First-principles data

r2SCAN+SOC gives Fr4PtS in P4/mmm a r2SCAN+SOC band gap of 0.83 eV.
r2SCAN+SOC predicts that monoclinic Ti$_{2}$O(PO$_{4}$)$_{2}$·H$_{2}$O in P2$_{1}$ has a r2SCAN+SOC band gap of 3.40 eV.
r2SCAN+SOC gives orthorhombic Ti$_{3}$O$_{3}$N$_{2}$ in Cmcm a r2SCAN+SOC band gap of 1.86 eV.
r2SCAN+SOC predicts that orthorhombic NaH$_{2}$PO$_{4}$·H$_{2}$O in Pna2$_{1}$ has a r2SCAN+SOC band gap of 5.96 eV.
r2SCAN+SOC gives monoclinic C$_{14}$H$_{19}$NO$_{2}$ in P2$_{1}$ a r2SCAN+SOC band gap of 3.64 eV.
r2SCAN+SOC gives monoclinic Na$_{2}$HgThS$_{4}$ in P2/m a r2SCAN+SOC band gap of 1.49 eV.
r2SCAN+SOC gives orthorhombic BaHgSnS$_{4}$ in Pnn2 a r2SCAN+SOC band gap of 2.38 eV. As measured, BaHgSnS4 (Ama2) has a band gap of 2.77 eV (powder).
r2SCAN+SOC gives orthorhombic Li$_{3}$AgS$_{2}$ in Ibam a r2SCAN+SOC band gap of 2.65 eV.
r2SCAN+SOC predicts that RaSr2Bi2 in P-3m1 has a r2SCAN+SOC band gap of 1.00 eV.
r2SCAN+SOC gives monoclinic ZnMo$_{2}$O$_{7}$ in P2$_{1}$ a r2SCAN+SOC band gap of 3.64 eV.
r2SCAN+SOC gives tetragonal CuInGa$_{4}$Se$_{8}$ in P$\bar{4}$2m a r2SCAN+SOC band gap of 0.74 eV.
r2SCAN+SOC predicts that tetragonal K$_{2}$YbMgBi$_{2}$ in P$\bar{4}$m2 has a r2SCAN+SOC band gap of 0.05 eV.
r2SCAN+SOC predicts that triclinic C$_{20}$H$_{10}$N$_{4}$O$_{2}$ in P$\bar{1}$ has a r2SCAN+SOC band gap of 1.33 eV.
r2SCAN+SOC predicts that hexagonal Ca$_{3}$(BO$_{3}$)As in P6$_{3}$/mmc has a r2SCAN+SOC band gap of 2.79 eV.
r2SCAN+SOC predicts that monoclinic PbHgIn$_{2}$I$_{4}$ in C2/m has a r2SCAN+SOC band gap of 1.16 eV.
r2SCAN+SOC gives monoclinic Mg$_{2}$SnI$_{6}$ in C2/m a r2SCAN+SOC band gap of 2.53 eV.
r2SCAN+SOC predicts that trigonal LiGeSbF$_{6}$ in P3 has a r2SCAN+SOC band gap of 4.41 eV.
r2SCAN+SOC gives rhombohedral KNa$_{4}$Cl$_{5}$ in R$\bar{3}$m a r2SCAN+SOC band gap of 5.80 eV.
r2SCAN+SOC gives SrC$_{2}$-II in C2/c a r2SCAN+SOC band gap of 2.53 eV.
r2SCAN+SOC gives hexagonal Li$_{3}$Co$_{2}$H$_{9}$ in P6$_{3}$/mmc a r2SCAN+SOC band gap of 1.42 eV.
r2SCAN+SOC predicts that triclinic C$_{6}$H$_{11}$ClNO$_{2}$Rh in P$\bar{1}$ has a r2SCAN+SOC band gap of 3.08 eV.
r2SCAN+SOC gives RbLuS2 in R-3m a r2SCAN+SOC band gap of 2.57 eV. In the lab, RbLuS2 (R-3m) shows a band gap of 4.0 eV (doped, band edge in photoluminescence excitation).
r2SCAN+SOC predicts that orthorhombic AgBi$_{2}$InS$_{5}$ in Cmc2$_{1}$ has a r2SCAN+SOC band gap of 0.97 eV.
r2SCAN+SOC predicts that orthorhombic RaSbO$_{2}$I in Cmcm has a r2SCAN+SOC band gap of 2.81 eV.